| crystal | space group | case | functional | remark | result | observed |
|---|---|---|---|---|---|---|
| brookite O2Ti | Pbca | - | PBEsol | - | cell volume per atom 11 Å³/atom | volume = 10.72 Å³/atom (diffraction) |
| Cu8HfIn3 | Cm | Sn atom occupying an In lattice site (Sn_In) (next to 12 Cu, 3 Hf and 1 In), 1 in 9 | optPBE-vdW | - | DOS within ~0.4 eV of E_F 0.320 states/eV per atom | - |
| Au4Ni3 | I4/mmm | neutral vacant Ni site (Va_Ni) (13-fold site), 35-atom cell | r2SCAN | - | DOS within ~0.4 eV of E_F 0.799 states/eV per atom; spin polarisation of the electronic states near the Fermi level -61.36 %; M_tot per cell 9.04 μ_B; maximum site-projected spin moment 0.757 μ_B | - |
| O7Si2Sr2Zn | P-42_1m | In atom occupying a Zn lattice site (In_Zn), 1 in 4 | HSE06 | - | cell length a 8.113 Å; c-axis lattice parameter 5.195 Å; mean dopant-site bond length (CN = 4) 2.175 Å; relative change in volume per atom 2.662 % | - |
| AgAlLa4 (110) | P4/mmm | 10.9 Å film | r2SCAN+rVV10 | - | surface formation energy 0.9 J/m^2 | - |
| Mg2ZnSb2 | P3m1 | neutral Zn vacancy, 45-atom cell, from the pure elements | MACE-MPA-0 (machine-learned potential) | - | E_f 0.5 eV | - |
| Pt4S3Se5 | Pm | sheet, 1 layer | HSE06+D3 | - | mean nearest-neighbour distance 2.421 Å; vertical height h between the lowest and highest atoms 2.810 Å; cell length a 3.609 Å; b lattice parameter 12.51 Å | - |
| TaNbC2 | P-6m2 | Cr substituting for Nb, 1 in 8 | PBEsol | doubtful | M_tot per cell 0.345 μ_B | - |
| F6MgMo | C2/m | 2D form, 2 layers | HSE06+D3 | - | ionization potential (IP) 7.8 eV | - |
| AgBPt2 | P2_1/m | - | PBEsol | doubtful: it relaxed to a cell whose proportions differ from the given one's by over 8% | lowest q = 0 optical phonon frequency ν_opt (minus sign if imaginary) 60.58 cm-1 | - |
| Ag5Zr3 | P4/mmm | - | r2SCAN | - | cell volume per atom 19 Å³/atom | - |
| FePt2Zn (110) | P4/mmm | 3.9 Å film | PBEsol | - | mean nearest-neighbour distance 2.561 Å; film thickness (nucleus to nucleus) 2.282 Å; minimum atomic pair distance r_min 2.539 Å | - |